Simulation summary

Crystal; Symmetry; experimental value; Theory; Volume per atom [Å³/atom]
Co3(PO4)2(OH)2; P-1; -; r2SCAN+U; 10.0
Ra2AcBiO6; Fm-3m; -; r2SCAN; 18.4
BaMnBiSb; I4/mmm; -; r2SCAN; 32.2
vysotskite (PdS); P42/m; volume 17.08 Å³/atom (diffraction); r2SCAN+rVV10; 17.2
HoCrWO6; Pna2_1; -; r2SCAN+U; 11.3
Zr4Fe4Si7; I4/mmm; volume 14.46 Å³/atom (diffraction); r2SCAN; 14.3
La2Pt2O5; P4_2/m; -; r2SCAN; 14.2
Rb2GeTe2S; C2/m; -; HSEsol; 38.4
FeVO3; R-3; -; r2SCAN+U+rVV10; 10.1
B4H4S6; P1; -; r2SCAN+D4; 17.7
BaCoO3 (barium cobaltite); Pm-3m; BaCoO3 (P-6m2): volume 13.11 Å³/atom (diffraction); r2SCAN+U; 12.3
K2PdCl6 (potassium hexachloropalladate); Fm-3m; volume 24.86 Å³/atom (diffraction); PBE; 27.6
Rb3Pt2Ag; Ibam; -; r2SCAN+rVV10; 35.7
NaTl2LuF6; C2/m; -; HSE06; 17.5
BeMnSiO4; Cc; -; r2SCAN+U; 10.9
Mn6Pt9Ga4; C2/m; -; r2SCAN; 15.2
RbTlS2; I-4m2; -; r2SCAN+rVV10; 28.1
Fe4V2O11; P321; -; r2SCAN+rVV10; 11.9
Ba3MgSi2O8; P-3m1; -; r2SCAN; 14.2
KCu(CN)2; R-3m; -; r2SCAN; 18.5
Li2MnCl4; C2/m; -; r2SCAN; 19.9
CsFeO2; Cmce; -; PBE; 20.2
antiperovskite La3AlN; Pm-3m; -; PBE; 26.5
KLaSn; Pnma; -; r2SCAN; 39.2
Gd2CSe; R-3m; -; r2SCAN; 20.9
Ta5VIrAu; Pmm2; -; r2SCAN; 16.8
Rb3Mn2Cl7; I4/mmm; volume 28.21 Å³/atom (diffraction); PBE; 28.4
CsHg2Sb3; Cmcm; -; r2SCAN; 35.0
GdYF6; Pmc2_1; -; r2SCAN; 12.3
Ag2MgF6; P2_1/c; -; r2SCAN; 13.4
Ca2Ni3Ge2Si2; P-4m2; -; r2SCAN; 17.1
Cu2(AsO4)Br; P2_1/m; -; r2SCAN+rVV10; 14.3